First-principles data

Formula, Symmetry, Case, experiment, Functional, Result
Ta7 W1, R3̄m, -, -, r²SCAN, volumetric mass density 16.93 g cm⁻³; average nearest-neighbor distance 2.821 Å; a-axis lattice constant 4.642 Å; c-axis length 22.86 Å; average distance from the W site to its 8 nearest neighbors 2.824 Å
Au1 Cd2, Immm, -, -, PBEsol, volumetric mass density 12.20 g cm⁻³; average nearest-neighbor distance 2.910 Å; a-axis lattice constant 3.567 Å; lattice parameter b 3.630 Å; c-axis length 8.867 Å; average distance from the Cd site to its 12 nearest neighbors 3.052 Å
In3AlP2Sb2, C2, -, -, r²SCAN, volumetric mass density 4.891 g cm⁻³; average nearest-neighbor distance 2.569 Å; a-axis lattice constant 12.23 Å; lattice parameter b 12.24 Å; c-axis length 8.664 Å; cell angle beta (conventional cell) 134.9 degrees
O3 Sc2 Ti1, P3̄m1, -, -, r²SCAN, volumetric mass density 4.843 g cm⁻³; average nearest-neighbor distance 2.188 Å; a-axis lattice constant 3.125 Å; c-axis length 7.532 Å; average distance from the O site to its 6 nearest neighbors 2.198 Å
Cu2 Pt9 Ti1, I4/mmm, "67% unlike-species pairs, I4/mmm ordering", -, r²SCAN, volumetric mass density 18.20 g cm⁻³; average nearest-neighbor distance 2.721 Å; a-axis lattice constant 5.508 Å; c-axis length 23.21 Å
Pb2Hg2SSe3, P3m1, -, -, HSE06, volumetric mass density 6.749 g cm⁻³; average nearest-neighbor distance 2.721 Å; a-axis lattice constant 4.303 Å; c-axis length 16.64 Å; average distance from the Hg site to its 4 nearest neighbors 2.653 Å
C1 Cr2 N2 Ta1, P3m1, -, -, r²SCAN, volumetric mass density 9.820 g cm⁻³; average nearest-neighbor distance 2.071 Å; a-axis lattice constant 2.805 Å; c-axis length 8.064 Å; average distance from the Cr site to its 6 nearest neighbors 2.049 Å
B4 Fe2 V1, Immm, -, -, PBEsol, volumetric mass density 6.329 g cm⁻³; average nearest-neighbor distance 1.909 Å; a-axis lattice constant 2.935 Å; lattice parameter b 2.943 Å; c-axis length 12.50 Å; average distance from the V site to its 12 nearest neighbors 2.286 Å
Mo3 Ta1, Immm, -, -, r²SCAN, volumetric mass density 12.02 g cm⁻³; average nearest-neighbor distance 2.740 Å; a-axis lattice constant 3.187 Å; lattice parameter b 4.508 Å; c-axis length 9.022 Å; average distance from the Ta site to its 14 nearest neighbors 2.945 Å
Co3 Ni3 Pd1, R3m, -, -, r²SCAN, volumetric mass density 9.581 g cm⁻³; average nearest-neighbor distance 2.461 Å; a-axis lattice constant 2.532 Å; c-axis length 43.03 Å; average distance from the Pd site to its 12 nearest neighbors 2.597 Å
CmPd₃, Pm3̄m, "ε_[110] = +3%, uniaxial", -, PBEsol, volumetric mass density 13.61 g cm⁻³; average nearest-neighbor distance 2.883 Å; min. Pd–1NN distance 2.883 Å; distance from palladium to the furthest atom in its first coordination sphere 2.978 Å; mean ε_trans -0.956 %
In5 Ir1 Yb1, P4/mmm, -, "a = 4.62, c = 7.402 Å (diffraction)", r²SCAN, volumetric mass density 9.753 g cm⁻³; average nearest-neighbor distance 2.889 Å; a-axis lattice constant 4.644 Å; c-axis length 7.414 Å; average distance from the Ir site to its 8 nearest neighbors 2.761 Å
MgZr2ScRu2, I4/mmm, -, -, r²SCAN, volumetric mass density 6.625 g cm⁻³; average nearest-neighbor distance 2.847 Å; a-axis lattice constant 4.622 Å; c-axis length 21.30 Å
Co4 Nb1 Ta1, F4̄3m, -, -, r²SCAN, volumetric mass density 11.41 g cm⁻³; average nearest-neighbor distance 2.490 Å; a-axis lattice constant 6.669 Å; average distance from the Ta site to its 16 nearest neighbors 2.795 Å
Al1 As6 Ga4 In1, Pmm2, -, -, HSE06, volumetric mass density 5.071 g cm⁻³; average nearest-neighbor distance 2.477 Å; a-axis lattice constant 4.061 Å; lattice parameter b 4.064 Å; c-axis length 17.27 Å; average distance from the As site to its 4 nearest neighbors 2.490 Å
ErPS4, I41/amd, -, -, PBEsol, volumetric mass density 3.983 g cm⁻³; average nearest-neighbor distance 2.166 Å; a-axis lattice constant 8.739 Å; c-axis length 7.128 Å; mean radius of the first coordination shell around the sulfur site 2.054 Å